Calculated properties

A neutral Ni vacancy (V(Ni)) (next to 4 Al, 4 Cu and 6 Ni) in Ni3CuAl2 (No. 123) (24-atom cell) was studied in HSE06 (remark: doubtful: the average over energy may be far from the value at the Fermi level itself, and can even change the other way), where its density of states within about 0.4 eV of the Fermi level equals 0.310 states/eV per atom. MgAu4Zn2Al (No. 166) was studied in SG4 (remark: doubtful: it includes the strain energy of another functional's geometry), where its energy of formation equals -0.4 eV per atom. Within PBEsol, a Ga substitutional on Zn (Ga(Zn)) in LaAu4ZnAl2 (No. 166) (1 in 4) is found to have a substitution energy of 0.3 eV. MgHfN2 (No. 166) was studied in r2SCAN, where its lattice constant a equals 3.173 Å and its lattice constant c equals 15.31 Å. A Cu substitutional on Ga (Cu(Ga)) in Ti2GaC MAX phase (No. 194) (25% Cu) was studied in WC, where its density of states within about 0.4 eV of the Fermi level equals 0.518 states/eV per atom. CsCl-type rubidium hydride was studied in HSE06, where its theoretical widest gap near the Fermi level equals 3.330 eV and its theoretical gap between filled and empty levels equals 3.330 eV. When RbH (Fm-3m) is measured, the band gap is 4.91 eV (powder, optical transmission). a MgRhIn2(001) slab (No. 63) (16.8 Å film) was studied in HSE06 (remark: doubtful: it includes the strain energy of another functional's geometry), where its surface energy equals 1.0 J/m². RbF2 (No. 139) was studied in r2SCAN+D3(BJ)+SOC, where its density of states within about 0.4 eV of the Fermi level equals 0.855 states/eV per atom. Within OFR2, a neutral B interstitial defect (B(i)) in Y2Ir4GeSi3 (No. 115) (30-atom cell) is found to have a density of states within about 0.4 eV of the Fermi level of 0.392 states/eV per atom. Within SG4, NbW3MoC5 (P3m1) is found to have a density of states within about 0.4 eV of the Fermi level of 0.309 states/eV per atom. Within LDA, a Sb substitutional on Si (Sb(Si)) (site 3 of 5) in Si5C (No. 10) (1 in 20) is found to have a density of states within about 0.4 eV of the Fermi level of 0.124 states/eV per atom. Zr5Ru (No. 12) was studied in PBEsol (remark: without LO-TO splitting), where its top optical phonon equals 205 cm⁻¹. TaVO5 (Pnma) was studied in PBEsol, where its energy of formation equals -2.7 eV per atom. Within MACE-MPA-0 (machine-learned potential), Hf4MnRh3 (P4/mmm) is found to have a volume of 17 Å³ per atom. Within HSE06, the (001) surface plane of potassium hexabromoosmate(IV) (K2OsBr6) (No. 12) (5.9 Å film) is found to have an electron affinity of 4.7 eV. Within r2SCAN+SOC, a neutral Si vacancy (V(Si)) (5-fold site) in YIrPtSi2 (No. 129) (40-atom cell, from the pure elements) (remark: doubtful: it includes the strain energy of another functional's geometry) is found to have a defect formation energy of 4.0 eV. Within r2SCAN, an As substitutional on Ge (As(Ge)) (site 1 of 3) in SnGe7 (No. 146) (1 in 28) is found to have a density of states within about 0.4 eV of the Fermi level of 0.234 states/eV per atom. A neutral Ir vacancy (V(Ir)) in NbIrNi4 (No. 216) (24-atom cell, from the pure elements) was studied in HSE06 (remark: doubtful: it includes the strain energy of another functional's geometry), where its defect formation energy equals 2.7 eV. CaIn2Te2S2 (No. 5) was studied in DD-RSH-CAM, where its theoretical band gap equals 2.6 eV. RhAg8 (I4/mmm) was studied in HSE12s, where its theoretical band gap equals 0.0 eV. The (100) surface plane of aluminium sulfide (Al2S3) (No. 12) (14.9 Å film) was studied in LAK, where its electron affinity equals 4.1 eV. A neutral Mo vacancy (V(Mo)) (next to 3 S and 3 Se) in Mo2SSe2Te (No. 31) (24-atom cell, from the pure elements) was studied in r2SCAN+rVV10+SOC, where its defect formation energy equals 5.4 eV. Mn8P2Sb5As (No. 8) was studied in PBEsol, where its mean distance from As to its 6 nearest neighbours equals 2.565 Å and its mean distance from Sb to its 6 nearest neighbours equals 2.598 Å. A Pb substitutional on Bi (Pb(Bi)) in Au4InBiSb2 (No. 139) (1 in 4) was studied in HSE06, where its substitution energy equals -0.1 eV.